{"compound": "tetragonal ordered Hf0.5Zr0.5N", "space_group": "P4/mmm", "system": "B incorporated on the N sublattice (next to 2 Hf and 4 Zr), 1 in 16", "method": "r2SCAN meta-GGA", "average DOS within approximately ±0.4 eV of the Fermi level [states/eV per atom]": 0.296}
{"compound": "monoclinic Bi2Sb2S3Te3", "space_group": "Cm", "system": "neutral Sb vacancy (site 2 of 2), 30-atom cell, from the pure elements", "method": "PBE+D3(BJ)", "formation energy E_f [eV]": 2.3}
{"compound": "GeSiO4", "space_group": "C2", "method": "DFT (PBE)", "electron band mass [mₑ]": 0.64}
{"compound": "rhombohedral Rb2O6IBr", "space_group": "R3m", "method": "WC", "electron band mass [mₑ]": 0.50}
{"compound": "CdZnO2", "space_group": "P3m1", "system": "Al substituting for Zn (site 2 of 3), 1 in 9", "method": "DFT (PBE)", "unit-cell parameter a [Å]": 3.408, "unit-cell edge length c [Å]": 17.25, "average distance from the dopant site to its 4 nearest neighbors [Å]": 1.837, "volume change per atom [%]": -0.518}
{"compound": "orthorhombic Ba2OI2", "space_group": "Ibam", "system": "neutral Li interstitial, 30-atom cell, from the pure elements", "method": "PBE+D3", "remark": "doubtful: it includes the strain energy of another functional's geometry", "formation energy E_f [eV]": 1.8}
{"compound": "rhombohedral ordered AlTe0.5Se0.5", "space_group": "R3m", "system": "atomically thin sheet, 3 layers", "method": "r2SCAN+rVV10", "remark": "doubtful", "ionization energy [eV]": 5.3}
{"compound": "trigonal ordered Sn0.5Ge0.5", "space_group": "P3m1", "system": "P incorporated on the Ge sublattice (site 1 of 3), 1 in 12", "method": "r2SCAN meta-GGA", "unit-cell parameter a [Å]": 4.349, "unit-cell edge length c [Å]": 10.65, "average distance from the dopant site to its 4 nearest neighbors [Å]": 2.645, "volume change per atom [%]": 0.199}
{"compound": "Zr4N4Cl3I", "system": "atomically thin sheet", "method": "DFT (PBEsol)", "hole effective mass (harmonic mean over directions) [mₑ]": 0.445}
{"compound": "orthorhombic PtTiSi2(1 0 0)", "space_group": "Pmn2_1", "system": "6.0 Å film", "method": "RPBE", "remark": "doubtful: it includes the strain energy of another functional's geometry", "γ_surf [J/m2]": 1.0}
{"compound": "hexagonal MoNbN2", "space_group": "P-6m2", "method": "r2SCAN meta-GGA", "average DOS within approximately ±0.2 eV of the Fermi level [states/eV per atom]": 0.454, "mean carrier speed at the Fermi energy [10⁵ m/s]": 4.789}
{"compound": "orthorhombic CoB (cobalt monoboride)", "space_group": "Pnma", "system": "(0 0 1) surface plane, 3.9 Å film", "method": "DFT (PBEsol)", "average nearest-neighbor distance ⟨dNN⟩ [Å]": 1.858, "z_max − z_min of the slab's atomic positions [Å]": 2.659, "minimum interatomic distance [Å]": 1.738}
{"compound": "α-cristobalite-like carbon dioxide", "space_group": "P4_12_12", "method": "PBE+D3", "highest zone-center phonon frequency of the computed cell [cm⁻¹]": 1230}
{"compound": "monoclinic ZnAuTiHf3", "space_group": "Cm", "method": "PET-OMat-S (machine-learned potential)", "mean atomic volume [Å^3/atom]": 19}
{"compound": "Zr3S2Se4", "space_group": "P-3m1", "system": "neutral Se-on-Zr antisite (next to 6 Se), 36-atom cell, from the pure elements", "method": "DFT-LDA", "remark": "doubtful: it includes the strain energy of another functional's geometry", "formation energy E_f [eV]": 4.9}
{"compound": "NiCuTe2", "system": "(10-10) slab, about 7 Å thick, with Se for the outermost Te", "method": "DFT (PBE)", "average DOS within approximately ±0.2 eV of the Fermi level [states/eV per atom]": 0.814}
{"compound": "orthorhombic ordered Zr0.75Ti0.25O2", "space_group": "C222", "method": "DFT (PBE)", "mass per unit volume [g cm⁻³]": 4.496, "average nearest-neighbor distance ⟨dNN⟩ [Å]": 2.025, "unit-cell parameter a [Å]": 5.610, "unit-cell parameter b [Å]": 10.54, "unit-cell edge length c [Å]": 5.618, "average distance from Ti to its 6 nearest neighbors [Å]": 1.997}
{"compound": "triclinic V2TiHfO8", "space_group": "P1", "method": "WC", "remark": "doubtful", "average DOS within approximately ±0.4 eV of the Fermi level [states/eV per atom]": 0.394, "spin polarization around the Fermi energy [%]": 97.97, "largest local magnetic moment (spin contribution) [μ_B]": 1.091, "ΔH_mix relative to HfVO4 (Pc) and TiVO4 (Pc) [meV per atom]": 19.24}
{"compound": "zinc-blende gallium antimonide(1 1 0)", "space_group": "F-43m", "system": "11.0 Å film", "method": "DFT (PBE)", "calculated bandgap energy [eV]": 0.5, "lab value": "bulk GaSb (F-43m): band gap 0.8 eV (80 K, optical absorption edge)"}
{"compound": "orthorhombic ordered In0.5Ga0.5P(1 0 0)", "space_group": "Pmn2_1", "system": "4.0 Å film", "method": "PBE+D3(BJ)", "calculated direct band gap [eV]": 1.862, "lab value": "bulk In0.5Ga0.5P (alloy, F-43m): band gap 1.9 eV (295 K)"}
{"compound": "monoclinic MoZrTe4", "space_group": "P2_1/m", "method": "DFT-LDA", "remark": "doubtful: it includes the strain energy of another functional's geometry", "formation energy from the elements [eV atom⁻¹]": -0.5}
{"compound": "monoclinic PtIrSi2", "space_group": "P2_1/m", "system": "neutral C interstitial, 32-atom cell", "method": "rev-vdW-DF2", "average DOS within approximately ±0.4 eV of the Fermi level [states/eV per atom]": 0.195}
{"compound": "trigonal NiTeSe", "space_group": "P3m1", "method": "DFT (PBEsol)", "mean atomic volume [Å^3/atom]": 19}
{"compound": "monoclinic PbSn2GeSi4O16", "space_group": "Cm", "method": "DFT (PBEsol)", "formation energy from the elements [eV atom⁻¹]": -2.0}